DFT results

With DFT (LDA), we obtain for orthorhombic CrSiO3 (Pmma, No. 51) (spin spiral, turn angle 120°) (remark: doubtful: it relaxed to a cell whose proportions differ from the given one's by over 8%) a highest spin magnetic moment among all atomic sites of 3.456 μ_B and a magnetic energy difference ΔE vs. the FM-start calculation of -108.5 meV per Cr atom.
With SCAN, we obtain for tetragonal potassium cobalt fluoride (P4/mmm, No. 123) a highest spin magnetic moment among all atomic sites of 2.752 μ_B. In experiments on it, the ordered moment is 3.33 μB (powder, for Co, neutron diffraction).